compound	symmetry	case	theory	remark	maximum zone-center phonon frequency (no LO-TO splitting) [cm⁻¹]	measured
MoS<sub>2</sub>	-	2D sheet	PBEsol	without LO-TO splitting	472	-
wurtzite CuCl	P6<sub>3</sub>mc	ε_[1-100] = +0.8%, uniaxial	revPBE	without LO-TO splitting	219	unstrained CuCl (F-43m): highest zone-centre phonon 173 cm⁻¹ (single crystal, 80 K, Raman)
tetragonal AgCuAl<sub>4</sub>	P4/mmm	-	MACE-MPA-0 (machine-learned potential)	without LO-TO splitting	291	-
orthorhombic Cd<sub>3</sub>MgS<sub>2</sub>Se<sub>2</sub>	Cmm2	-	MACE-MPA-0+D3(BJ) (machine-learned potential)	without LO-TO splitting	318	-
CdI2-type MgI<sub>2</sub>	-	+1.6% biaxial (0001) strain at constant perpendicular cell length	r2SCAN+D3(BJ)	without LO-TO splitting	254	-
Ta2O5	Cmmm	-1.6% uniaxial strain along [001]	PBE	without LO-TO splitting	833	-
trigonal InGaAlP<sub>3</sub>	P3m1	ε<sub>biax</sub> = +2% in the (0001) plane	PBEsol	without LO-TO splitting	425	-
InGaSe2	R3m	-	PET-OMat-S+D3(BJ) (machine-learned potential)	without LO-TO splitting	261	-
orthorhombic In<sub>4</sub>PAs<sub>3</sub>	Pmm2	ε<sub>biax</sub> = +3.6% in the (001) plane	PBE	without LO-TO splitting	277	-
NiO	-	2D sheet, under an in-plane biaxial strain of +1%	PET-OMat-S (machine-learned potential)	without LO-TO splitting	488	-
tetragonal LaNi<sub>2</sub>PbSi	I4mm	-	PET-OMat-S (machine-learned potential)	without LO-TO splitting	338	-
orthorhombic GaAl<sub>2</sub>P<sub>2</sub>As	Imm2	+3% shear deformation between [001] and [100]	CHGNet 0.3.0+D3(BJ) (machine-learned potential)	without LO-TO splitting	351	-
trigonal WMoS<sub>2</sub>Se<sub>2</sub>	P3m1	ε<sub>biax</sub> = -4.5% in the (0001) plane	PBE+D3(BJ)	without LO-TO splitting	453	-
trigonal WMo<sub>2</sub>	P-3m1	ε_[0001] = -2.4%, uniaxial	PET-OMAD-S (machine-learned potential)	without LO-TO splitting	232	-
monoclinic CrMnB<sub>8</sub>	C2/m	-	PET-OMat-S (machine-learned potential)	without LO-TO splitting	925	-
2H-WSe<sub>2</sub>	-	ε<sub>biax</sub> = +1% in the (0001) plane	LDA	without LO-TO splitting	308	unstrained WSe2 (P63/mmc): highest zone-centre phonon 310 cm⁻¹ (resonant Raman scattering)
hexagonal ThAl<sub>2</sub>	P6/mmm	ε_[0001] = -1.2%, uniaxial	PBEsol	without LO-TO splitting	391	-
hexagonal RhCo	P-6m2	+2.4% biaxial (10-10) strain at constant perpendicular cell length	SevenNet-l3i5 (machine-learned potential)	without LO-TO splitting	278	-
trigonal Ga<sub>2</sub>Al<sub>4</sub>NAs<sub>5</sub>	P3m1	-	GFN1-xTB (tight binding)	without LO-TO splitting	558	-
tetragonal WGeSi	I4mm	P = 3 GPa	r²SCAN	without LO-TO splitting	382	-
B1 NbC	-	-	RPBE	without LO-TO splitting	511	zone-centre TO phonon 17 THz (zone-centre optical mode, TO and LO not distinguished)
orthorhombic SnGeO<sub>4</sub>	Cmmm	ε_[100] = +0.8%, uniaxial	rigid-ion Morse (force field)	without LO-TO splitting	911	-
cubic Rb<sub>2</sub>WI<sub>6</sub>	Fm-3m	-	PET-OMat-S (machine-learned potential)	without LO-TO splitting	153	-
cubic CaH<sub>2</sub>	Fm-3m	-	vdW-DF-C09	without LO-TO splitting	971	-